Computed values

Tl2S (R3), on the r2SCAN+rVV10 structure | G₀W₀@HSE06 | calculated direct gap E_g^dir: 1.76 eV; vs experiment: band gap = 1.12 eV (anti-CdI2-type superstructure, optical absorption)
Heusler Co2TiSn | DFT (r2SCAN) | E_coh: 4.72 eV per atom
trigonal Li2ZrF6 | DFT (r2SCAN) (remark: without LO-TO splitting) | maximum zone-center phonon frequency (no LO-TO splitting): 579 1/cm
L21 Cu2MnAl | revPBE+D3 | lattice parameter a: 5.809 Å; vs experiment: a = 5.947 Å (Heusler (Cu2MnAl type), polycrystal, melt-spun ribbon, X-ray diffraction)
MgCr2O4 (Fd-3m) | revTPSS | calculated direct gap E_g^dir: 2.11 eV; vs experiment: MgCr2O4 (Fd-3m): band gap = 3.47 eV (nanostructure, UV-vis absorbance)
trigonal RbFeMo2O8 (P-3m1) | DFT (r2SCAN) | lattice parameter a: 5.700 Å | length of lattice vector c: 7.458 Å; vs experiment: a = 5.69, c = 7.48 Å
ErAu (Pm-3m) | r2SCAN+D3 | formation enthalpy: -0.96 eV per atom
wurtzite CdS, r2SCAN+rVV10 optimized structure | hybrid DFT (HSE06) | calculated direct gap E_g^dir: 2.23 eV; vs experiment: band gap = 2.4 eV (bulk)